{"formula": "Sr3Ti2SnO9", "sg": "P4/mmm, tetragonal", "xc": "rigid-ion Morse (force field)", "remark": "without LO-TO splitting", "maximum zone-center phonon frequency (no LO-TO splitting) [cm-1]": 785}
{"formula": "CuV2N2O10", "sg": "P2_1/c, monoclinic", "xc": "r²SCAN", "net spin moment [Bohr magnetons per atom]": 0.00}
{"formula": "Ni3Fe", "sg": "Pmmn, orthorhombic", "case": "+3% equibiaxial strain in (001), other strain components zero", "observed": "unstrained Ni3Fe (phase not stated): ordered moment 2.97 μB (for Fe, ordered alloy, order about 0.9 assumed, neutron diffraction)", "xc": "WC", "DOS within ~0.2 eV of E_F [states/eV per atom]": 0.963, "degree of spin polarisation around E_F [%]": -66.76, "maximum site-projected spin moment [μB]": 2.953}
{"formula": "ordered In0.75Al0.25P0.75As0.25", "sg": "Pm, monoclinic", "xc": "PBE", "calculated band gap [eV]": 0.78}
{"formula": "Hf6ZrC7", "sg": "R-3m, rhombohedral", "xc": "PBE", "cell volume per atom [Å3/atom]": 12.6}
{"formula": "Cs2S3", "sg": "Cmc2_1, orthorhombic", "xc": "PW91", "m_e* [mₑ]": 0.68}
{"formula": "MgZn2O3", "sg": "Cmc2_1, orthorhombic", "case": "-1.5% biaxial strain parallel to (001)", "observed": "MgZn2O3 (alloy, P63mc): band gap 3.99 eV (film, optical transmission)", "xc": "LDA", "calculated band gap [eV]": 1.63}
{"formula": "TiReFeCo", "sg": "P4mm, tetragonal", "xc": "LDA", "unit-cell parameter a [Å]": 2.944, "c lattice constant [Å]": 5.651, "calculated density [g/cm3]": 11.83, "average distance from each atom to its closest neighbor [Å]": 2.448}